In the lab, undoped Si (Si24, Cmcm) shows a band gap of 1.35 eV (quasi-direct). Calculations on a neutral Si vacancy (site 3 of 3) in open-framework Si (Si24) (space group Cmcm) (36-atom cell) with DFT-HSE06 yield a theoretical width of the largest electronic gap close to E_F of 0.292 eV and a theoretical E_LUMO − E_HOMO of 0.292 eV.

With HSE06@PBE, we obtain for neutral magnesium on the cadmium site in cubic ordered Mg0.75Cd0.25O (space group #221) (32-atom cell) a theoretical width of the largest electronic gap close to E_F of 2.845 eV and a theoretical E_LUMO − E_HOMO of 2.845 eV.

Measurements on undoped AlP (F-43m) find a band gap of 2.5 eV. Calculations on germanium at the aluminum position in zincblende AlP (1 in 27) with DFT-PBE yield a theoretical width of the largest electronic gap close to E_F of 1.312 eV and a theoretical E_LUMO − E_HOMO of 0.000 eV.

Measurements on ZrO2 (phase not stated) find a band gap of 5.8 eV (gate oxide). Calculations on a neutral vacancy on the oxygen sublattice (2-fold site) in orthorhombic ZrO2 (space group #62) (24-atom cell) with PBE0@PBE yield a theoretical width of the largest electronic gap close to E_F of 3.981 eV and a theoretical E_LUMO − E_HOMO of 2.960 eV.

In the lab, unstrained SiO2 (phase not stated) shows a band gap of 9.0 eV (300 K). With HSE06@PBE, we obtain for post-stishovite SiO2 (under +0.8% of biaxial strain in the (100) plane) a theoretical width of the largest electronic gap close to E_F of 7.330 eV and a theoretical E_LUMO − E_HOMO of 7.330 eV.

With DFT-HSE06, we obtain for orthorhombic BaTiSe2H2 (space group #25) a theoretical width of the largest electronic gap close to E_F of 1.204 eV and a theoretical E_LUMO − E_HOMO of 1.204 eV.

Calculations on NaLiBa2H6 (space group Fm-3m) with revTPSS yield a theoretical width of the largest electronic gap close to E_F of 2.543 eV and a theoretical E_LUMO − E_HOMO of 2.543 eV.

Experiment gives undoped Si3N4 (amorphous) a band gap of 5.0 eV (298 K). With DFT (LDA), we obtain for a neutral vacancy on the nitrogen sublattice (site 2 of 2) in β-Si3N4 (28-atom cell) a theoretical width of the largest electronic gap close to E_F of 1.139 eV and a theoretical E_LUMO − E_HOMO of 0.000 eV.

With mBJ, we obtain for a neutral oxygen interstitial in tetragonal ZnCr2O4 (space group #141) (28-atom cell) a theoretical width of the largest electronic gap close to E_F of 3.341 eV and a theoretical E_LUMO − E_HOMO of 3.341 eV.

With optB88-vdW, we obtain for a neutral H interstitial in W4SeTe7 (space group Pm) (24-atom cell) a theoretical width of the largest electronic gap close to E_F of 0.627 eV and a theoretical E_LUMO − E_HOMO of 0.000 eV.

Calculations on triclinic In2Al3SbAs4 (space group #1) with HSE06@PBE yield a theoretical width of the largest electronic gap close to E_F of 0.704 eV and a theoretical E_LUMO − E_HOMO of 0.704 eV.

Calculations on a neutral vacancy on the magnesium sublattice in tetragonal Mg2HgSeTe2 (space group #119) (under +2.4% of biaxial strain in the (001) plane (on the ordered crystal's own axes), 30-atom cell) with DFT-r2SCAN (remark: doubtful: the moment doesn't fit the electron count, so bands are partly filled on this k-mesh) yield a theoretical width of the largest electronic gap close to E_F of 1.155 eV and a theoretical E_LUMO − E_HOMO of 0.000 eV.

Calculations on O substituting for N (next to 3 Ge) in Ge3Si3N8 (space group P-6) (4.17% O) with DFT-PBEsol yield a theoretical width of the largest electronic gap close to E_F of 2.763 eV and a theoretical E_LUMO − E_HOMO of 0.000 eV.

Calculations on copper at the zinc position (site 3 of 5) in monoclinic CdZn5Se5Te (space group #8) (6.67% Cu) with DFT-r2SCAN yield a theoretical width of the largest electronic gap close to E_F of 1.374 eV and a theoretical E_LUMO − E_HOMO of 0.000 eV.

Calculations on sulfur at the selenium position (2-fold site) in hexagonal Ba3SrH6N2Se12 (space group #174) (1 in 12) with DFT-PBE yield a theoretical width of the largest electronic gap close to E_F of 0.728 eV and a theoretical E_LUMO − E_HOMO of 0.187 eV.

With revTPSS, we obtain for neutral tellurium on the bismuth site (site 3 of 4) in monoclinic ordered Bi2Se1.5Te1.5 (space group #8) (30-atom cell) a theoretical width of the largest electronic gap close to E_F of 0.298 eV and a theoretical E_LUMO − E_HOMO of 0.000 eV.

Experiment gives undoped GeO2 (rutile, P42/mnm) an optical gap of 5.35 eV (direct-allowed transition). With DFT-PBEsol, we obtain for Ag substituting for Ge in GeO2 (space group I41/amd) (1 in 10) a theoretical width of the largest electronic gap close to E_F of 1.080 eV and a theoretical E_LUMO − E_HOMO of 0.297 eV.

Calculations on Te substituting for Sb in LiSrSb (space group Pnma) (1 in 8) with DFT-r2SCAN yield a theoretical width of the largest electronic gap close to E_F of 1.106 eV and a theoretical E_LUMO − E_HOMO of 0.000 eV.

With PBE0@PBE, we obtain for neutral indium on the aluminum site (site 1 of 2) in rhombohedral InGaAl2O6 (space group #146) (40-atom cell) a theoretical width of the largest electronic gap close to E_F of 5.541 eV and a theoretical E_LUMO − E_HOMO of 5.541 eV.

With HSE06+D3(BJ), we obtain for a neutral O interstitial in MgZnSiO4 (space group Imma) (28-atom cell) a theoretical width of the largest electronic gap close to E_F of 5.038 eV and a theoretical E_LUMO − E_HOMO of 5.038 eV.

With DFT-HSE06, we obtain for Mg2Zn2SeTe3 (space group Pm) (under +2% of biaxial strain in the (001) plane ({0001} on the underlying hexagonal axes)) a theoretical width of the largest electronic gap close to E_F of 1.673 eV and a theoretical E_LUMO − E_HOMO of 1.673 eV.

Calculations on iron at the zinc position (site 3 of 4) in trigonal MgZnSSe (space group #156) (25% Fe) with DFT-HSE06 yield a theoretical width of the largest electronic gap close to E_F of 0.430 eV, a theoretical E_LUMO − E_HOMO of 0.000 eV, a total spin magnetic moment of the cell of 4 Bohr magnetons and a largest atomic spin magnetic moment of 3.556 Bohr magnetons.

With HSE06@PBE, we obtain for neutral zinc on the magnesium site in rhombohedral MgZnSi2O6 (space group #146) (40-atom cell) a theoretical width of the largest electronic gap close to E_F of 6.470 eV and a theoretical E_LUMO − E_HOMO of 6.470 eV.

With DFT (LDA), we obtain for a neutral O vacancy (6-fold site) in NaLiAl2O4 (space group C2/m) (32-atom cell) a theoretical width of the largest electronic gap close to E_F of 3.259 eV and a theoretical E_LUMO − E_HOMO of 3.259 eV.